Experiment gives undoped Ta2O5 (phase not stated) a band gap of 4.0 eV (approximate). Within HSE06, substitutional selenium on the oxygen site (site 3 of 3) in Ta$_{2}$O$_{5}$ (space group Cmmm) (dopant: Se, 3.33%) is found to have a computed max. energy gap near E$_{F}$ of 2.485 eV and a computed occupied-unoccupied gap of 2.485 eV.
A neutral missing sodium atom in Na$_{2}$Pd$_{3}$O$_{4}$ (space group Immm) (36-atom host supercell) was studied in r2SCAN, where its mean radial shift ⟨Δr⟩ of the defect's first neighbours (negative if inward) equals 0.023 Å and its greatest distance moved by any host atom equals 0.124 Å.
The (010) face of CsNa$_{2}$F$_{3}$ (space group Immm) (film thickness 9.1 Å) was studied in SOGGA, where its ionization potential equals 6.00 eV.
Within r2SCAN+rVV10, the (100) face of AgNiO$_{2}$ (space group C2/m) (film thickness 15.6 Å) is found to have a total magnetic moment per atom of 0.25 Bohr magnetons per atom.
Experimentally, undoped LaNbO4 (monoclinic fergusonite, C2/c) has a band gap of 4.35 eV (powder, UV-vis diffuse reflectance). Substitutional iron on the niobium site in fergusonite LaNbO$_{4}$ (on 1 of 4 sublattice sites) was studied in LDA, where its computed max. energy gap near E$_{F}$ equals 0.872 eV and its computed occupied-unoccupied gap equals 0.399 eV.
Within HSEsol, the (11-20) face of Y$_{2}$ScN$_{3}$ (space group P-3m1) (film thickness 8.4 Å) is found to have a computed band gap of 1.00 eV.
Within PET-OMAD-S (machine-learned potential), Zr$_{2}$MoAu (space group P4/mmm) is found to have a cell volume per atom of 18.7 Å^3/atom.
The (001) face of Ca$_{3}$TaN$_{3}$ (space group Cmcm) (film thickness 5.1 Å) was studied in N12, where its E$_{vac}$ − E$_{CBM}$ equals 1.72 eV.